Simulation summary

r²SCAN+rVV10 gives alpha-KrF₂ (P = 2 GPa) a calculated smallest direct gap of 3.404 eV.
LDA predicts that Mg₄ZnS₂Se₃ in Imm2 ((001)-plane biaxial strain: +1.5%) has a calculated smallest direct gap of 2.148 eV.
OFR2 predicts that cobalt iodide (CoI₃) in R3̄ (P = 4.5 GPa) has a calculated smallest direct gap of 0.789 eV.
r²SCAN-L gives aluminum niobium oxide (AlNbO₄) in F4̄3m (using the AlVO₄ cell parameters) a calculated smallest direct gap of 5.311 eV.
HSE06+D3(BJ) predicts that zirconium titanium sulfide (ZrTiS₆) in Pm (+3.6% [010]/[001] shear strain) has a calculated smallest direct gap of 1.468 eV, an energy relative to the unstrained cell of 2.178 meV/atom and a shear stress of 1.018 GPa.
HSE06 predicts that indium aluminum nitride (In₃Al₂N₅) in I4̄m2 has a calculated smallest direct gap of 1.552 eV. In the lab, Al0.40In0.60N (alloy, P63mc) shows an optical gap of 2.3 eV (film, 298 K, apparent gap, high residual carrier concentration, optical transmittance).
HSE06 gives In2Al5As5Bi2 in R3m a calculated smallest direct gap of 0.423 eV.
HSE06 predicts that silver zinc gallium oxide (AgZn₂GaO₄) in I4̄2m has a calculated smallest direct gap of 1.903 eV.
HSE06 predicts that rubidium potassium chloride (Rb₂KCl₃) in P3̄m1 has a calculated smallest direct gap of 6.252 eV.
rev-vdW-DF2 predicts that β-GaSe in P63/mmc (at 1 GPa) has a calculated smallest direct gap of 0.709 eV. As measured, GaSe (P63/mmc) at ambient pressure has a smallest direct gap of 1.97 eV (powder, diffuse reflectance).
DD-r²SCANH predicts that Ba₂GaO₃Br in P4/nmm (using the Ba₂InO₃Br cell parameters) has a calculated smallest direct gap of 3.973 eV.
HSE12 gives scandium gallium aluminum nitride (ScGa₂AlN₄) in R3̄m (using the ScIn₂AlN₄ cell parameters) a calculated smallest direct gap of 3.148 eV.
LDA predicts that rubidium indium oxide (RbInO₂) in R3̄m (uniaxial strain ∥ [0001]: +3%, transverse dimensions constant) has a calculated smallest direct gap of 1.989 eV.
r2SCAN gives Cd₄Zn₂Se₅Te in P3m1 (P = 0.5 GPa) a calculated smallest direct gap of 0.346 eV.
HSE06 gives Ca3BSbO3 in P63/mmc a calculated smallest direct gap of 3.222 eV.
HSE06 predicts that lithium mercury aluminum selenide (LiHg₂AlSe₄) in I4̄ ((110)-plane biaxial strain: +3%) has a calculated smallest direct gap of 1.557 eV.